DFT results

* MgZn3O4 (P3m1), +1.6% biaxial strain in the (0001) plane, other dimensions held: PBEsol+D3 calculated Eg (direct) 1.266 eV; vs measured: MgZn3O4 (alloy, P63mc): band gap 3.83 eV (film, optical absorption)
* MoAl2 intermetallic (No. 123), +1.5% biaxial strain in the (001) plane: EAM (force field) lowest q = 0 optical phonon frequency ν_opt (minus sign if imaginary) -50.54 cm-1
* Cd5OSe4 (No. 139): MACE-MPA-0 (machine-learned potential) lowest q = 0 optical phonon frequency ν_opt (minus sign if imaginary) -147.4 cm-1
* zinc blende LiF (No. 216): SevenNet-0 (machine-learned potential) energy relative to the rock-salt phase 16.72 meV/atom
* MgHgZnTe3 (magnesium mercury zinc telluride) (No. 156): DFT (PBEsol) mean density of states in a window of roughly ±0.2 eV centred on EF 0.491 states/eV per atom
* Ag3Cu3Sn2 intermetallic (No. 25), +0.75% biaxial strain in the (001) plane: DFT (PBEsol) mean density of states in a window of roughly ±0.2 eV centred on EF 0.257 states/eV per atom, total energy per atom referenced to zero strain 0.446 meV/atom, average in-plane stress (tensile positive) 0.752 GPa
* MgScGaO4 (R3m), -1.6% biaxial strain in the (0001) plane: DFT (PBEsol) unit-cell edge length a 3.247 Å, c-axis lattice parameter 25.44 Å, ρ 4.354 g/cm3, average distance from each atom to its closest neighbor 1.959 Å, shortest Ga nearest-neighbour distance 1.875 Å, longest Ga bond length in the first coordination shell 1.981 Å
* ZrNCl, sheet, -1.2% biaxial strain in its plane: WC lowest q = 0 optical phonon frequency ν_opt (minus sign if imaginary) 63.38 cm-1
* Mg (Fm-3m): MEAM (force field) Voigt–Reuss–Hill shear modulus 18.29 GPa, Hill-averaged Young's modulus 47.07 GPa, elastic stiffness c11 52.04 GPa, elastic stiffness c12 29.14 GPa, elastic stiffness c44 25.03 GPa, Poisson's ratio (Voigt–Reuss–Hill average) 0.287; vs measured: Mg (A3, P63/mmc): shear modulus 17.3 GPa (298 K); Mg (P63/mmc): Poisson's ratio 0.291 (293 K, isotropic aggregate); Mg (hexagonal, P63/mmc): Young's modulus 45 GPa
* In2GaAlN4 (indium gallium aluminum nitride) (No. 156), +0.5% biaxial strain in the (0001) plane: DFT (PBEsol) relative change in the (0001) interplanar spacing -0.320 %
* wurtzite GaP (No. 186), +0.5% uniaxial strain along [11-20]: GFN1-xTB (tight binding) (remark: without LO-TO splitting) highest Γ-point phonon frequency 314 cm-1; vs measured: unstrained GaP (zinc blende, F-43m): highest zone-centre phonon 367 cm⁻¹ (Raman spectroscopy)
* C40 NbSi2, -3.6% biaxial strain in the (0001) plane: WC mean density of states in a window of roughly ±0.2 eV centred on EF 0.439 states/eV per atom
* GeSiO4 (No. 109), -1% biaxial strain in the (001) plane: DFT (PBEsol) relative change in the (001) interplanar spacing 0.597 %
* In2YAl3N6 (indium yttrium aluminum nitride) (No. 8), +0.5% biaxial strain in the (001) plane: PET-OMat-S (machine-learned potential) V/N 13.5 Å^3/atom
* CrOsO6 (P4/mbm): DFT (r2SCAN) ρ 5.906 g/cm3, average distance from each atom to its closest neighbor 1.829 Å, unit-cell edge length a 5.091 Å, c-axis lattice parameter 7.337 Å, mean bond length between the Os site and its 6 nearest neighbours 1.850 Å
* A-type Sc2O3: DFT (PBEsol) electron band mass 0.90 m_e
* LiNbO2S (No. 9), +2.25% biaxial strain in the (001) plane: SevenNet-0 (machine-learned potential) total energy per atom referenced to zero strain 3.915 meV/atom, average in-plane stress (tensile positive) 1.897 GPa
* Ga2NCl, nanosheet: GLLB-SC harmonic average of the effective mass of holes over crystal directions 0.525 m_e
* Mg3PSb (No. 156), at 4 GPa: DFT (PBEsol) lowest q = 0 optical phonon frequency ν_opt (minus sign if imaginary) 122.0 cm-1
* Mn3Fe3Ga2 intermetallic (No. 38), +1.5% biaxial strain in the (010) plane: DFT (PBEsol) longest Mn bond length in the first coordination shell 2.690 Å, relative change in the (010) interplanar spacing -1.213 %
* WCrO4 (tungsten chromium oxide) (No. 71), +4.5% shear strain between [001] and [010]: PET-OMat-S (machine-learned potential) (remark: doubtful: it relaxed to a cell whose proportions differ from the given one's by over 8%) total energy per atom referenced to zero strain 6.954 meV/atom, shear stress 4.357 GPa
* MoSSe (No. 186), +2.4% biaxial strain in the (0001) plane: PBE0 calculated Eg (direct) 2.628 eV
* In2AlAs3 (P3m1): PET-OMAD-S+D3(BJ) (machine-learned potential) elastic stiffness c44 23.87 GPa, Poisson's ratio (Voigt–Reuss–Hill average) 0.310, HV (empirical estimate) 4.133 GPa, longitudinal sound velocity vl (polycrystalline) 4.371 km/s, polycrystalline transverse sound velocity 2.293 km/s, Debye temperature ΘD from the average sound velocity 259.1 K
* Y2ScInN4 (I4/mmm), +1% biaxial strain in the (110) plane: DFT (PBE) lowest q = 0 optical phonon frequency ν_opt (minus sign if imaginary) 73.63 cm-1